First-principles data

rutile O₂Ti, on the r2SCAN structure by HSE06 hybrid DFT -> theoretical smallest valence-to-conduction band separation at the same k-point 3.38 eV; vs experiment: smallest direct gap 3.2 eV (rutile)
lithiophilite (LiMnO₄P) by PBE0 -> theoretical smallest valence-to-conduction band separation at the same k-point 6.30 eV
spinel CdS₄Sc₂, on the r2SCAN structure by r2SCAN0 -> theoretical smallest valence-to-conduction band separation at the same k-point 2.93 eV; vs experiment: band gap 2.3 eV (spinel)
chalcopyrite AgInSe2 in I-42d, on the r2SCAN+rVV10 structure by CAM-B3LYP -> theoretical smallest valence-to-conduction band separation at the same k-point 3.29 eV; vs experiment: band gap 1.18 eV
zinc-blende TeZn, on the r2SCAN+rVV10 structure by G0W0@r2SCAN -> theoretical smallest valence-to-conduction band separation at the same k-point 2.62 eV; vs experiment: band gap 2.25 eV (sphalerite, at Γ)
tetragonal scheelite BiO₄V, on the r2SCAN structure by r2SCAN0 -> theoretical smallest valence-to-conduction band separation at the same k-point 4.31 eV
rock-salt LuN by PBE0 -> theoretical smallest valence-to-conduction band separation at the same k-point 2.28 eV; vs experiment: smallest direct gap 1.6 eV (optical interband edge)
matlockite-type BiIO by r2SCANh -> theoretical smallest valence-to-conduction band separation at the same k-point 2.75 eV; vs experiment: smallest direct gap 1.94 eV (298 K, optical absorption)
monoclinic NiP₂ by r2SCANh -> theoretical smallest valence-to-conduction band separation at the same k-point 1.19 eV; vs experiment: optical gap 0.73 eV (298 K)
Cd₃Cs₂Te₄ in Ibam, No. 72, on the r2SCAN+rVV10 structure by G0W0@PBE -> theoretical smallest valence-to-conduction band separation at the same k-point 2.72 eV; vs experiment: band gap 2.45 eV (single crystal, direct, undoped)
Cl₂NbS₂ in C2/m, No. 12 by r2SCAN meta-GGA -> theoretical smallest valence-to-conduction band separation at the same k-point 1.71 eV
Li2In2GeSe6 in Cc, on the r2SCAN+rVV10 structure by DD-RSH-CAM with spin-orbit coupling -> theoretical smallest valence-to-conduction band separation at the same k-point 2.60 eV; vs experiment: band gap 2.3 eV
defect chalcopyrite Ga₂Se₄Zn by HSE06+D3 -> theoretical smallest valence-to-conduction band separation at the same k-point 2.65 eV; vs experiment: band gap 2.2 eV (defect chalcopyrite, 298 K, approximate)
GaKSe₄Sn in I222, No. 23 by r2SCAN+D4 -> theoretical smallest valence-to-conduction band separation at the same k-point 2.04 eV; vs experiment: GaKSe4Sn (γ, cubic, Pa-3): band gap 2.1 eV
Cs₂HgSe₂ in Pbam, No. 55, on the r2SCAN+rVV10 structure by PBEsol-1/2 -> theoretical smallest valence-to-conduction band separation at the same k-point 2.83 eV; vs experiment: optical gap 2.9 eV (powder, diffuse reflectance onset)
α-GeSe in Pnma, No. 62 by HSE06 hybrid DFT -> theoretical smallest valence-to-conduction band separation at the same k-point 1.37 eV; vs experiment: smallest direct gap 1.15 eV (single crystal, room-temperature absorption)
Cs2AgBiCl6 double perovskite in Fm-3m by rVV10 -> theoretical smallest valence-to-conduction band separation at the same k-point 2.68 eV
paraelectric ISSb, on the r2SCAN+rVV10 structure by evGW0 -> theoretical smallest valence-to-conduction band separation at the same k-point 2.68 eV; vs experiment: smallest direct gap 1.88 eV (paraelectric, along c, 298 K, E parallel to c, absorption edge)
cubic AsGa by r2SCANh -> theoretical smallest valence-to-conduction band separation at the same k-point 1.49 eV; vs experiment: band gap 1.42 eV (sphalerite, 298 K)
Cl₄Se in C2/c, No. 15 by HSEsol -> theoretical smallest valence-to-conduction band separation at the same k-point 4.14 eV
Li2MoO4 in R-3 by vdW-DF2 -> theoretical smallest valence-to-conduction band separation at the same k-point 4.14 eV
AsCs₃ in P6₃cm, No. 185, on the r2SCAN+rVV10 structure by r2SCAN0 -> theoretical smallest valence-to-conduction band separation at the same k-point 1.46 eV
marcasite-type RuAs2 in Pnnm, on the r2SCAN structure by G0W0@HSE06 -> theoretical smallest valence-to-conduction band separation at the same k-point 1.33 eV
BiO₄Ta in Pnna, No. 52, on the r2SCAN structure by HSE06 hybrid DFT -> theoretical smallest valence-to-conduction band separation at the same k-point 4.49 eV; vs experiment: BiO4Ta (P-1): band gap 3.06 eV (powder, UV-vis diffuse reflectance)
O₁₁Pb₂Se₂V₂ in P1̄, No. 2 by r2SCAN0 -> theoretical smallest valence-to-conduction band separation at the same k-point 4.75 eV
BiPS₄ in Ibca, No. 73, on the r2SCAN+rVV10 structure by G0W0@HSE06 -> theoretical smallest valence-to-conduction band separation at the same k-point 2.66 eV
Bi₃CsSe₅ in Pnma, No. 62 by HSE06+D3 -> theoretical smallest valence-to-conduction band separation at the same k-point 1.59 eV
α-P₄S₃ in Pnma, No. 62 by vdW-DF2 -> theoretical smallest valence-to-conduction band separation at the same k-point 2.49 eV
antifluorite Na2Se in Fm-3m, on the r2SCAN+rVV10 structure by DD-r2SCANH with spin-orbit coupling -> theoretical smallest valence-to-conduction band separation at the same k-point 4.07 eV
BaTiSi3O9 in P-6c2 by revPBE -> theoretical smallest valence-to-conduction band separation at the same k-point 3.09 eV
InP₂Se₆Tl in P1̄, No. 2 by r2SCAN0 -> theoretical smallest valence-to-conduction band separation at the same k-point 3.37 eV
rock-salt NY in Fm3̄m, No. 225, on the r2SCAN structure by r2SCAN0 -> theoretical smallest valence-to-conduction band separation at the same k-point 2.51 eV; vs experiment: smallest direct gap 1.45 eV (powder, optical absorption edge)